HSE06@PBE gives GeSnO₂ (Cmc2₁, No. 36) a computed bandgap of 2.29 eV. LDA predicts that Sn₂SSeTe₂ (P3m1, No. 156) has a computed bandgap of 0.00 eV. PBEsol predicts that In₅Ga₂PAs₆ (R3m, No. 160) (-1.5% isotropic strain within the (0001) plane) has a computed bandgap of 0.00 eV. HSE06@PBE gives LiSbO2 (C2/c) a computed bandgap of 1.42 eV. HSE06 predicts that 2H-WSSe ([0001], [11-20] shear strain component = +3.6%) has a computed bandgap of 1.28 eV. In experiments on WSSe (P3m1), the optical gap is 1.84 eV (film, 1 layer, photoluminescence band centre). PBE predicts that Ba₂Ti₂N₃F₃ (Cm, No. 8) (+0.8% isotropic strain within the (010) plane) has a computed bandgap of 0.00 eV. RPBE+U gives HfVO4 (I-4m2) a computed bandgap of 0.00 eV. PBE gives magnesium zinc tungsten oxide (MgZnW₂O₈) (P2, No. 3) (uniaxial [001] strain of -1%) a computed bandgap of 3.08 eV.